LDA run on rhombohedral Pd3Ni4 (R3m, #160), ferromagnetically ordered finished: net magnetic moment μ = 0.49 Bohr magnetons per atom
PBE+U run on monoclinic KFeZr2F11 (C2/m, #12) finished: net magnetic moment μ = 0.27 Bohr magnetons per atom
r2SCAN run on cubic Ni (Fm-3m, #225) finished: net magnetic moment μ = 0.73 Bohr magnetons per atom; vs lab value: saturation moment per atom = 0.6 μB (bulk value)
r2SCAN+rVV10 run on trigonal CrMnBi2 (P-3m1, #164), cell parameters taken from CrMnSb2 finished: net magnetic moment μ = 1.71 Bohr magnetons per atom
optB86b-vdW run on CoPtPdNi (Pmmm) finished: net magnetic moment μ = 0.82 Bohr magnetons per atom
HSE06 run on FeBr2, sheet, +1% biaxial strain in its plane finished: net magnetic moment μ = 1.33 Bohr magnetons per atom
LDA run on rhombohedral Fe3Co3Si2 (R3m, #160), ε_biax = +1% in the (0001) plane, all other strains zero finished: net magnetic moment μ = 1.22 Bohr magnetons per atom; vs lab value: unstrained Fe1.5Co1.5Si (alloy, Fm-3m): saturation moment per atom = 1.405 μB (1.8 K, SQUID magnetometry)
PBEsol run on rhombohedral Fe4O3S3 (R32, #155) (remark: not the ground state) finished: net magnetic moment μ = 0.97 Bohr magnetons per atom
revPBE run on tetragonal BaMnPSb (I4/mmm, #139) finished: net magnetic moment μ = 0.00 Bohr magnetons per atom
PBEsol run on rhombohedral Li2MnTa3O8 (R3m, #160) finished: net magnetic moment μ = 0.31 Bohr magnetons per atom
SCAN run on orthorhombic CoAg (Pmm2, #25), cell parameters taken from CoCu finished: net magnetic moment μ = 0.84 Bohr magnetons per atom
PBE run on cubic Ba2RuTaO6 (Fm-3m, #225) finished: net magnetic moment μ = 0.10 Bohr magnetons per atom
PBE run on orthorhombic NbMnP (Pnma, #62), uniaxial [010] strain of -2% finished: net magnetic moment μ = 0.38 Bohr magnetons per atom
PBE run on tetragonal Sr2ZrRuO6 (P4/mmm, #123) finished: net magnetic moment μ = 0.20 Bohr magnetons per atom
PBE run on hexagonal Mn2Pt3Ni3 (P6_3/mmc, #194) finished: net magnetic moment μ = 1.20 Bohr magnetons per atom
PW91 run on tetragonal HoRu2Ge2 (I4/mmm, #139) finished: net magnetic moment μ = 0.73 Bohr magnetons per atom